Calculated properties

compound  space group  functional  MLIP-relaxed volume (no DFT relaxation) [Å³/atom]  MLFF formation energy E_form of the MLFF-optimised structure without DFT re-optimisation [eV atom⁻¹]  MLP-predicted formation energy with respect to competing phases for a structure relaxed by the MLP only, without DFT [meV/atom]  experiment
Mg₂Hf₇O₂N₇  I4/mmm  a learned potential, on a structure that the potential relaxed and DFT didn't  11.18  -2.099  77  -
Au₂GeSe₃  Cc  a learned potential, on a structure that the potential relaxed and DFT didn't  23.47  -0.065  104  -
YCoAl  Pnma  a learned potential, on a structure that the potential relaxed and DFT didn't  17.80  -0.456  18  -
Sn₃O₄  C2/c  a learned potential, on a structure that the potential relaxed and DFT didn't  16.08  -1.659  56  -
Ti8Pt8GaGe4Si3  I-4m2  a learned potential, on a structure that the potential relaxed and DFT didn't  17.08  -0.870  43  -
CdSc2Zr2Se2S6  Imm2  a learned potential, on a structure that the potential relaxed and DFT didn't  23.19  -1.713  26  -
LiPt2  P-3m1  a learned potential, on a structure that the potential relaxed and DFT didn't  14.03  -0.309  137  LiPt2 (Fd-3m): volume 18.29 Å³/atom (diffraction)
Mg₂Rh₃Hg₂  I4/mmm  a learned potential, on a structure that the potential relaxed and DFT didn't  15.97  -0.255  53  -